When Y3ScGa2Se6 (space group No. 8) (+1.6% isotropic strain within the (100) plane) is calculated with HISS, the DOS within ~0.4 eV of EF is 0.390 states/eV per atom, the strain energy Es is 4.241 meV/atom and the avg. in-plane stress (+ = tension) is 1.709 GPa.
When Na3Ag3As2 (space group No. 166) (constrained to the Na3Ag3Sb2 lattice) is calculated with hybrid DFT (HSE06), the calculated min. direct gap is 1.237 eV and the median energy of optical transitions is 3.095 eV.
We ran DFT-PBEsol on Pt2Ge2TeSe (space group No. 4) (-1% [010] uniaxial strain) and found that its strain energy Es is 1.420 meV/atom and its stress along the uniaxial loading direction (positive for tension) is -2.239 GPa.
When Mg2RuH6 (space group No. 225) is calculated with B1WC, the calculated VBM–CBM gap is 4.38 eV.
When YbPdAs (space group P-62m) is calculated with hybrid DFT (HSE06) (remark: doubtful: the pseudopotential, basis or grid may have caused an error), the DOS within ~0.2 eV of EF is 0.357 states/eV per atom.
When MnAl3 (space group No. 136) (+1.6% (001) biaxial strain, out-of-plane dimension fixed) is calculated with DFT-PBEsol, the nearest-neighbor distance averaged over all atoms is 2.438 Å, the smallest first-neighbour distance of manganese is 2.437 Å and the maximum first-shell bond length around manganese is 2.505 Å.
We ran AM05 on In3B2SbAs4 (space group No. 44) and found that its DOS within ~0.2 eV of EF is 0.121 states/eV per atom.
When Y2NiZn3 (space group No. 25) (constrained to the La2NiZn3 lattice) is calculated with DFT (r2SCAN), the DOS within ~0.2 eV of EF is 0.734 states/eV per atom.
We ran MACE-MPA-0 (machine-learned potential) on Fe5Hg (space group Cmmm) and found that its volume per atom is 13.4 Å³/atom.
When WCr2PtC (space group P4/mmm) is calculated with hybrid DFT (HSE06), the volume per atom is 12.9 Å³/atom.
When C26H16O2 (space group No. 14) (+3% (010) biaxial strain, out-of-plane dimension fixed) is calculated with HSE06+D3(BJ) (remark: doubtful: the cell isn't fully relaxed), the calculated VBM–CBM gap is 2.68 eV.
When CuInSi2O6 (space group No. 146) is calculated with hybrid DFT (HSE06), the CBM effective mass is 0.36 m_0.
We ran M06-SX on Rb2CuBr7 (space group No. 139) and found that its calculated VBM–CBM gap is 1.67 eV.
We ran DFT (r2SCAN) on Ca2CrSbO6 (space group C2/m) (spins parallel) and found that its highest spin moment of any atom is 2.817 Bohr magnetons. As measured, Ca2CrSbO6 (P21/c) has an ordered moment of 2.6 μB (for Cr, low-temperature neutron powder diffraction).
When MnIr2Si (space group Fm-3m) is calculated with TPSS, the volume per atom is 13.5 Å³/atom.
When GeSc2S4 (space group F222) is calculated with DFT-PBEsol (remark: doubtful: it relaxed to a cell whose proportions differ from the given one's by over 8%), the volume per atom is 19.9 Å³/atom.
When AlNbCN (space group No. 187) is calculated with PET-MAD-S 1.6 (machine-learned potential), the lowest q = 0 optical phonon frequency ν_opt (minus sign if imaginary) is 113.2 cm-1.
When Ti6CO2 (space group P-31m) is calculated with hybrid DFT (HSE06), the calculated VBM–CBM gap is 0.00 eV.
We ran GW (G₀W₀@HSE06) on germanium disulfide (space group No. 92) and found that its calculated min. direct gap is 4.155 eV.
We ran PBEsol+DMFT on CuCoF4 (space group No. 71) and found that its calculated VBM–CBM gap is 5.70 eV.
When wurtzite-stannite CZTS (-1.2% isotropic strain within the (010) plane) is calculated with hybrid DFT (HSE06), the maximum first-shell bond length around copper is 2.338 Å and the lattice strain perpendicular to the (010) planes is 1.020 %.
We ran SCAN+rVV10 on Sr4PBiSe (space group No. 107) and found that its directional harmonic mean hole mass ⟨1/mh*⟩⁻¹ is 0.489 m_0.
We ran PET-OMat-S (machine-learned potential) on germanium carbide (space group No. 156) (pressurized to 20 GPa) and found that its volume per atom is 11.1 Å³/atom.
We ran GW (G₀W₀@PBE) on Ba2SnTiO6 (space group No. 225) (-1.5% [110] uniaxial strain) and found that its calculated VBM–CBM gap is 4.85 eV.
We ran vdW-DF-cx on WPtCu (space group No. 107) and found that its volume per atom is 14.1 Å³/atom.
When TaTiN (space group No. 129) is calculated with OFR2, the DOS within ~0.2 eV of EF is 0.857 states/eV per atom.
When In3Ga2As2Sb3 (space group No. 5) (constrained to the In3Ga2P2Sb3 lattice) is calculated with hybrid DFT (HSE06), the calculated VBM–CBM gap is 0.75 eV.
When Mo3S4Se2 (space group Cm) is calculated with r2SCAN+D3(BJ), the volume per atom is 18.7 Å³/atom.
We ran rVV10 on 1T-TiTe2 (space group P-3m1) (-0.5% uniaxial strain along [11-20]) and found that its calculated VBM–CBM gap is 0.00 eV. Experimentally, unstrained TiTe2 (P-3m1) has a band gap of 0 eV (metallic, no gap).
We ran DFT (r2SCAN) on SrCaGeO4 (space group No. 63) and found that its CBM effective mass is 0.42 m_0.
We ran DFT (r2SCAN) on MoRu5 (space group No. 65) (-1% isotropic strain within the (001) plane) and found that its unit cell dimension a is 3.774 Å, its unit cell dimension b is 11.40 Å, its cell length c is 3.853 Å, its ρ_calc is 12.05 g/cm³, its nearest-neighbor distance averaged over all atoms is 2.662 Å and its smallest first-neighbour distance of ruthenium is 2.643 Å.
When CdZn2O3 (space group No. 156) (+2.25% isotropic strain within the (10-10) plane) is calculated with MACE-MPA-0 (machine-learned potential), the volume per atom is 14.1 Å³/atom.